monoclinic Al₂BrCl₂P in P2/m, No. 10, +3% shear strain between [001] and [010]
functional: HSEsol
remark: doubtful: the cell may not be fully relaxed
calculated smallest valence-to-conduction band gap at the same k-point: 2.680 eV

monoclinic CdO₆Sn₅ in Cm, No. 8
functional: vdW-DF
calculated smallest valence-to-conduction band gap at the same k-point: 1.327 eV

monoclinic MgO₇Zn₆ in C2/m, No. 12
functional: PBE
calculated smallest valence-to-conduction band gap at the same k-point: 1.355 eV

rhombohedral GeSi in R3̄m, No. 166
functional: LAK
calculated smallest valence-to-conduction band gap at the same k-point: 1.461 eV

tetragonal O₅TaV in I4mm, No. 107
functional: r2SCAN
calculated smallest valence-to-conduction band gap at the same k-point: 0.445 eV

monoclinic GaInN₄ScY in P2/m, No. 10
functional: PBE
calculated smallest valence-to-conduction band gap at the same k-point: 0.325 eV

orthorhombic AlB₂N₃ in Imm2, No. 44
functional: HSE06@PBE
calculated smallest valence-to-conduction band gap at the same k-point: 4.728 eV

Al7P4As3 in Cm
functional: PBEsol
calculated smallest valence-to-conduction band gap at the same k-point: 1.601 eV

orthorhombic Ba₄O₁₅SrZr₅ in Cmmm, No. 65
functional: PBE
calculated smallest valence-to-conduction band gap at the same k-point: 3.330 eV

rutile (O₂Ti), +3% uniaxial strain along [001]
functional: GW (G₀W₀@LDA)
calculated smallest valence-to-conduction band gap at the same k-point: 3.184 eV
experiment: unstrained O2Ti (rutile, P42/mnm): smallest direct gap 3.2 eV

tetragonal AlFS₂Sr in P4/mmm, No. 123
functional: PBEsol
calculated smallest valence-to-conduction band gap at the same k-point: 0.695 eV

monoclinic Al₂B₃N₅ in Cm, No. 8
functional: HSE06
calculated smallest valence-to-conduction band gap at the same k-point: 4.312 eV

LiSe2NbO7 in Cmcm
functional: HSE06
calculated smallest valence-to-conduction band gap at the same k-point: 3.539 eV

monoclinic O₅Ta₂ in C2/m, No. 12, started as C2/m
functional: HSE06@PBE
calculated smallest valence-to-conduction band gap at the same k-point: 3.905 eV
experiment: O5Ta2 (Amm2): band gap 4.0 eV (powder, diffuse reflectance)

trigonal Cl₆Na₂WZr in P3̄m1, No. 164
functional: HSE06@PBE
calculated smallest valence-to-conduction band gap at the same k-point: 0.979 eV

LuTaO4 in P2/c, +1.5% biaxial strain in the (001) plane
functional: PBE
calculated smallest valence-to-conduction band gap at the same k-point: 4.385 eV

orthorhombic Li₃NbO₄ in Pnma, No. 62, on the lattice of Li3VO4
functional: PBEsol
calculated smallest valence-to-conduction band gap at the same k-point: 5.387 eV

rhombohedral GeN₈Si₅ in R3̄m, No. 166, at 3 GPa
functional: PBE
calculated smallest valence-to-conduction band gap at the same k-point: 2.495 eV

orthorhombic GeO₄Si in Cmmm, No. 65, +1.5% biaxial strain in the (001) plane
functional: HSE06@PBE
calculated smallest valence-to-conduction band gap at the same k-point: 4.845 eV

trigonal MgO₂Zn in P3m1, No. 156, +2.4% uniaxial strain along [0001]
functional: r2SCAN
calculated smallest valence-to-conduction band gap at the same k-point: 2.181 eV
experiment: MgO2Zn (alloy, P63mc): band gap 4.5 eV (film)

Na2HgO2 in I4/mmm, +0.8% biaxial strain in the (001) plane
functional: HSE06@PBE
calculated smallest valence-to-conduction band gap at the same k-point: 3.307 eV

tetragonal perovskite BaO₃Ti, -0.5% biaxial strain in the (001) plane
functional: GW (G₀W₀@LDA)
calculated smallest valence-to-conduction band gap at the same k-point: 3.896 eV
experiment: unstrained BaO3Ti (tetragonal, P4mm): smallest direct gap 3.05 eV (single crystal, 298 K, from k^2 extrapolation, optical absorption edge)

orthorhombic As₆Ca₅Ga₂ in Pbam, No. 55, -1.2% biaxial strain in the (100) plane
functional: PBE0
calculated smallest valence-to-conduction band gap at the same k-point: 1.474 eV

cubic C in Fd3̄m, No. 227, -1% biaxial strain in the (001) plane
functional: LDA
calculated smallest valence-to-conduction band gap at the same k-point: 5.573 eV
experiment: unstrained C (diamond, Fd-3m): smallest direct gap 7.12 eV (onset of direct absorption, natural diamond, optical absorption)